CsCdBr3 (P63/mmc): calculated and measured properties

### Shear modulus
| source | value | notes |
|---|---|---|
| measured | 7.7 GPa | hexagonal, G66 component |
| measured | 4.5 GPa | hexagonal, G44 = G55 component |
| r2SCAN+rVV10 | 5 GPa | calculated |

### Lattice constant c
| source | value | notes |
|---|---|---|
| measured | 6.726 Å | - |
| HSE06 | 6.853 Å | calculated |
| PBE | 6.913 Å | calculated |
| r2SCAN | 6.764 Å | calculated |
| PBEsol | 6.704 Å | calculated |

### Band gap
| source | value | notes |
|---|---|---|
| measured | 4.1 eV | optical gap, experimental value quoted from earlier work |
| vdW-DF-cx | 3.10 eV | calculated |
| PBE+D3(BJ) | 2.89 eV | calculated |
| PBEsol+D3 | 2.88 eV | calculated |
| PBE | 2.92 eV | calculated |
| GLLB-SC | 5.04 eV | calculated |
| LDA | 2.67 eV | calculated |
| r2SCAN | 3.56 eV | calculated |
| GW (G₀W₀@r2SCAN) | 5.20 eV | calculated |
| revPBE | 3.10 eV | calculated |
| LDA+SOC | 2.51 eV | calculated |
| HSE06 | 4.12 eV | calculated |
| PBE0 | 4.67 eV | calculated |
| PBEsol | 2.82 eV | calculated |
| PBE0@PBE | 4.79 eV | calculated |